First-principles data

| formula | symmetry | system | observed | theory | remark | result |
|---|---|---|---|---|---|---|
| Zr2PbSrO6 | Pmm2 | lattice fixed to that of CaPbZr2O6 | - | r2SCAN | doubtful | CBM effective mass 0.95 m_0 |
| MoNb | Pm-3m | - | - | revTPSS | - | density of electronic states g(E) within roughly 0.2 eV on either side of the Fermi level 0.585 states/eV per atom |
| WZrAg2S6 | R3 | - | - | rev-vdW-DF2 | doubtful: the gap is so narrow that the bands may be inverted | directionally averaged hole effective mass (harmonic mean) 0.876 m_0 |
| CrTa4C5 | R-3m | - | - | LDA | - | density of electronic states g(E) within roughly 0.2 eV on either side of the Fermi level 0.634 states/eV per atom; maximum local spin moment 0.001 μ_B |
| γ-CuBr | F-43m | +3% biaxial strain in the (001) plane | unstrained CuBr (F-43m): optical gap 2.96 eV (Z1) | HSE06 | - | theoretical Eg^dir 1.234 eV |
| La4Mn3RuSi4 | Pmm2 | - | - | PBEsol | - | formation energy -0.58 eV atom⁻¹ |
| AlInBN3 | Cm | - | - | PBEsol | - | unit cell dimension a 10.13 Å; lattice constant b 3.005 Å; cell length c 4.407 Å; D_calc 5.350 g cm⁻³; mean nearest-neighbour distance 1.734 Å; conventional unit cell angle β 115.8 ° |
| hexagonal diamond Si | - | uniaxial strain ε = -1.2% along [1-100] | unstrained Si (4-layer polytype, P63/mmc): highest zone-centre phonon 516 cm⁻¹ (powder, Raman at room temperature) | PBEsol | without LO-TO splitting | highest phonon wavenumber at q = 0 (without LO–TO splitting) 508 1/cm |
| Pb2SSe | R-3m | - | - | LDA | - | compression modulus 62 GPa |
| Ge2SiN4 | Cc | biaxially strained by +0.75% in the (001) plane | - | PET-OMAD-S (machine-learned potential) | - | strain energy per atom 1.663 meV atom⁻¹; average in-plane stress (σxx + σyy)/2 (tensile > 0) 3.236 GPa |
| Ge2SiC | P3m1 | - | - | revPBE | - | density of electronic states g(E) within roughly 0.2 eV on either side of the Fermi level 0.416 states/eV per atom; average Fermi velocity 6.288 10⁵ m/s |
| MgGeO3 | C2/m | - | MgGeO3 (Pbca): optical gap 5.68 eV (polycrystal, 295 K, diffuse reflectance) | PBEsol | - | theoretical Eg^dir 2.863 eV |
| Janus PtSSe | P3m1 | P3m1 chemical order, 50% hetero-pairs | - | PBE+D3(BJ) | - | E_rel (reference: P3m1 ordering, 25% unlike pairs) -7.493 meV atom⁻¹ |
| BiSbS3 | - | 2D sheet | - | HSE06@PBE | - | theoretical E_gap 1.30 eV |
| WMo | Cmmm | - | - | r2SCAN | - | compression modulus 303 GPa |
| SnMgPb4Te6 | P-3m1 | - | - | PBEsol | - | theoretical Eg^dir 0.583 eV |
| AlB2 | P6/mmm | - | - | WC | - | density of electronic states g(E) within roughly 0.2 eV on either side of the Fermi level 0.123 states/eV per atom |
| SnTi2TaSe8 | P2/m | at 2 gigapascals | - | PBE | - | theoretical E_gap 0.00 eV |
| AgLiCs2Cl4 | P4mm | - | - | PBEsol | - | cell volume per atom 28.9 Å³/atom |
| AlGaBN3 | P3m1 | at 10 gigapascals | - | LDA | - | theoretical Eg^dir 3.644 eV |
| Ti3VC2N2 | Cm | -3.6% biaxial strain in the (001) plane | - | PET-MAD-S 1.6 (machine-learned potential) | - | cell volume per atom 9.1 Å³/atom |
| ordered Mg0.5Zn0.5O | P-4m2 | biaxially strained by -2.4% in the (110) plane | Mg0.5Zn0.5O (alloy, P63mc): band gap 4.5 eV (film) | GW (G₀W₀@PBE) | - | theoretical Eg^dir 3.574 eV |
| tetragonal rutile VO2 | - | uniaxial strain ε = -2.4% along [001] | - | PBE | - | mean lateral strain ε_lat 0.720 % |
| Al2AsSb | P3m1 | +2% biaxial strain in the (0001) plane | - | PET-OMAD-S (machine-learned potential) | - | cell volume per atom 26.7 Å³/atom |
| Li2PbPSb | P4mm | on the lattice of Li2PbPAs | - | PBE | doubtful | density of electronic states g(E) within roughly 0.2 eV on either side of the Fermi level 0.388 states/eV per atom |
| WC-type MoN | - | - | MoN (phase not stated): formation enthalpy -17 kcal/mol | PBEsol | - | formation energy -0.54 eV atom⁻¹ |
| ScAlN2 | R-3m | - | - | r2SCAN | - | unit cell dimension a 3.040 Å; cell length c 29.54 Å; D_calc 4.213 g cm⁻³; mean nearest-neighbour distance 2.116 Å |
| InYBN3 | I4mm | - | - | PBE | - | cell volume per atom 13.5 Å³/atom |
| ZrRbCsF6 | P3m1 | - | - | PBE0 | - | theoretical Eg^dir 10.03 eV |
| ordered Sn0.1Si0.4Ge0.5 | Cm | uniaxial strain ε = -0.75% along [010] | - | PBEsol | - | cell volume per atom 22.4 Å³/atom |
| A7 Sb | - | uniaxial strain ε = +0.5% along [11-20] | unstrained Sb (R-3m): volume 30.14 Å³/atom (diffraction) | PBE | - | cell volume per atom 32.8 Å³/atom |
| Bi4MnRuBa2 | I-4m2 | - | - | MACE-MPA-0 (machine-learned potential) | - | formation energy -0.27 eV atom⁻¹ |